{"compound": "RuSiTi", "space_group": "No. 62", "system": "-1.5% biaxial strain in the (001) plane", "experiment": "unstrained RuSiTi (Ima2): volume = 14.16 Å³/atom (diffraction)", "method": "CHGNet 0.3.0 (machine-learned potential)", "volume [Å³ per atom]": 14.5}
{"compound": "C18H12ClN3O3", "space_group": "No. 2", "system": "at 8 GPa", "experiment": "C18H12ClN3O3 (P-1): a = 5.882, b = 7.542, c = 18.054 Å (single crystal, 293 K, single-crystal X-ray diffraction, on the paper's own axes)", "method": "rVV10", "lattice constant a [Å]": 5.228, "lattice constant b [Å]": 6.557, "lattice constant c [Å]": 17.49, "density [g/cm³]": 2.039, "mean distance to the nearest neighbour [Å]": 1.200, "shortest distance from Cl to its first shell of neighbours [Å]": 1.747}
{"compound": "Co7Rh", "space_group": "No. 187", "method": "hybrid DFT (HSE06)", "computed band gap [eV]": 0.00}
{"compound": "AsBi6PSc8", "space_group": "No. 71", "system": "-0.5% biaxial strain in the (100) plane", "method": "SevenNet-l3i5 (machine-learned potential)", "volume [Å³ per atom]": 25.5}